Task: estimate the LDA result for SnCdO2 (P4mm).
Answer: ΔEf -1.20 eV atom⁻¹

Task: estimate the PBEsol result for TiTaNi2Al4 (Pmm2).
Answer: V/N 14.2 Å³/atom

Q: What does HSE06@PBE give for beryllium chloride (BeCl2) (P-3m1) (uniaxially strained by +1.6% along [1-100], zero transverse strain)?
A: The theoretical energy gap is 7.16 eV.

Experiment gives unstrained BaTiO3 (Pm-3m) a band gap of 3.41 eV (thermal gap from high-temperature equilibrium conductivity (above 600 C), conductivity minimum vs PO2).
Task: estimate the GW (G0W0@PBE) result for barium titanate (BaTiO3) (Pm-3m) (in the unit cell of PbTiO3).
Answer: theoretical minimum vertical band gap 3.261 eV

Experiment gives Li8GeO6 (P63cm) a volume of 9.37 Å³/atom (diffraction).
Task: estimate the rigid-ion Morse (force field) result for Li8GeO6 (R-3).
Answer: V/N 8.3 Å³/atom

Q: What does EAM (force field) give for Fe2Co3Ni3 (R-3m)?
A: The V/N is 11.3 Å³/atom.

Task: estimate the GFN1-xTB (tight binding) result for a sheet of TiSSe (uniaxially strained in-plane by +1.5%, normal to a shortest lattice vector) (remark: doubtful: the gap is so narrow that the bands may be crossed or inverted).
Answer: theoretical minimum vertical band gap 0.054 eV

Task: estimate the r2SCAN result for a sheet of CrPCl (uniaxially strained in-plane by +3%, normal to a shortest lattice vector).
Answer: net magnetic moment μ 0.67 μB per atom